Calculated properties

1. CdIn2SiAs4 (I-4, No. 82): r²SCAN+rVV10 theoretical density 5.38 g/cm^3, energy above the lowest-energy combination of other phases 21 meV atom⁻¹, cohesive energy 3.21 eV/atom
2. Ga3AlP4 (gallium aluminum phosphide) (I-42m, No. 121), Cu in an interstitial position (Cu_{i}): the study of a defect (r²SCAN, against HSE06's band edges) defect formation energy at mid-gap under the most favorable growth conditions 1.56 eV, ΔEf of the interstitial (EF at mid-gap, μ of the pure element) 1.56 eV
3. Ta-Nb-Ru compound Ta3Nb2Ru (C2/m, No. 12): r²SCAN mean E_vac for a set of vacancies 2.96 eV
4. TaFeP (tantalum iron phosphide) (Pnma, No. 62), (210) face, spin-unpolarized: r²SCAN workfunction 4.37 eV
5. Lu-Sc-Ir compound LuScIr2 (P4/mmm, No. 123): r²SCAN r.m.s. velocity on the Fermi surface 6.62 10⁵ m/s, intraband plasma frequency for a-axis polarisation 3.89 eV, plasma frequency along the b axis 3.89 eV, intraband plasma frequency for c-axis polarisation 5.25 eV
6. Ge3As2Te6 (R-3m, No. 166): rev-vdW-DF2 net spin moment 0.00 Bohr magnetons per atom
7. rhombohedral Sb (R-3m), (11-20) surface: r²SCAN+D4 surface energy σ 0.55 J m⁻²
8. Hf7MoO16 (hafnium molybdenum oxide) (P1, No. 1), pH: 7: a Pourbaix diagram (r²SCAN, with tabulated energies of ions and oxides) Pourbaix decomposition energy at pH 7 and 1.23 V 0.13 eV/atom, mole fraction of constituent elements other than O and H leached or evolved as gas at 1.23 V, pH 7 12 %, volume ratio of oxygen-containing solid products to the parent phase at pH 7 and 1.23 V 0.9
9. Mg3Nb6O11 (magnesium niobium oxide) (P-3m1, No. 164): r²SCAN ε∞ (r2SCAN) 6.80
10. RaAg2S2 (I41/amd): r²SCAN volume 28.6 Å3/atom
11. Ba2ZnMoO6 (Fm-3m): r²SCAN+rVV10 theoretical density 6.70 g/cm^3, energy above the lowest-energy combination of other phases -22 meV atom⁻¹, cohesive energy 5.59 eV/atom
12. Y2MoO6 (C2/c), interstitial S: the study of a defect (r²SCAN, against HSE06's band edges) defect formation energy at mid-gap under the most favorable growth conditions 2.57 eV, ΔEf of the interstitial (EF at mid-gap, μ of the pure element) 2.36 eV
13. WTe3O12 (P-1, No. 2): HSE06 calculated electronic band gap Eg with SOC included 3.58 eV
14. As8Te3 (R-3m, No. 166): r²SCAN+rVV10 volume 24.4 Å3/atom
15. ZnGaAsS (R3m, No. 160): G0W0 from r²SCAN calculated fundamental band gap from G₀W₀ 2.06 eV
16. Hg8Zn7SnO16 (C2/m): r²SCANh theoretical density 9.26 g/cm^3, energy above the lowest-energy combination of other phases 102 meV atom⁻¹